Benchmark for Li4TeO5 (P-1)

### Volume
| source | value | notes |
|---|---|---|
| PBE | 9.55 Å³/atom | calculated |
| HSE06 | 9.13 Å³/atom | calculated |
| SevenNet-0 (machine-learned potential) | 9.587 Å³/atom | calculated |
| r²SCANh | 9.02 Å³/atom | calculated |
| r2SCAN | 9.11 Å³/atom | calculated |
| MACE-MPA-0 (machine-learned potential) | 9.62 Å³/atom | calculated |
| PBEsol | 9.157 Å³/atom | calculated |
| lab | 9.12 Å³/atom | diffraction |